First-principles data

PBE+D3(BJ) run on rhombohedral MgN2Sn (R3m, no. 160) finished: isotropic shear modulus μ (Hill approximation) = 51.88 GPa, VRH-averaged elastic modulus E = 135.2 GPa, elastic stiffness constant C11 = 212.7 GPa, elastic stiffness constant C12 = 84.71 GPa, elastic stiffness constant C13 = 54.52 GPa, elastic stiffness constant C33 = 215.6 GPa
DFT-r2SCAN run on tetragonal CuO6Pb2Tl2 (I4/mmm, no. 139), on the lattice of Tl2Ba2CuO6 finished: theoretical bandgap = 0.00 eV
DFT (LDA) run on orthorhombic NiSi (Pmmn, no. 59), +2.4% biaxial strain in the (100) plane (remark: without LO-TO splitting) finished: highest optical phonon frequency at Γ = 391 cm⁻¹; vs observed: NiSi (Pnma): highest zone-centre phonon 398 cm⁻¹ (film, Raman scattering at room temperature)
PET-OMAD-S (machine-learned potential) run on orthorhombic AgMo2Pt (Pmm2, no. 25), +1% uniaxial strain along [001] finished: strain energy Es = 1.373 meV/atom, uniaxial normal stress (compression negative) = 2.901 GPa
DFT (LDA) run on monoclinic ordered Zr0.5Ti0.5Se2 (P2/m, no. 10), +3% biaxial strain in the (100) plane (remark: doubtful) finished: density of electronic states g(E) within roughly 0.2 eV on either side of the Fermi level = 0.197 states/eV per atom
DFT-r2SCAN run on Hf2Ti6CN3 (C2/m), -3% uniaxial strain along [100] finished: unit cell dimension a = 9.834 angstrom, b-axis lattice constant = 6.246 angstrom, c = 5.145 angstrom, crystal density = 7.343 g cm⁻³, mean nearest-neighbor separation = 2.106 angstrom, shortest Ti–neighbor distance in the first coordination shell = 2.085 angstrom
PBE0 run on orthorhombic AgCuHgI4 (P222, no. 16) finished: theoretical bandgap = 1.68 eV
PET-OMat-S (machine-learned potential) run on rhombohedral ordered Sn1.5Ge1.5N4 (R3, no. 146), -0.8% biaxial strain in the (0001) plane finished: strain energy Es = 1.266 meV/atom, average in-plane stress (tensile positive) = -1.878 GPa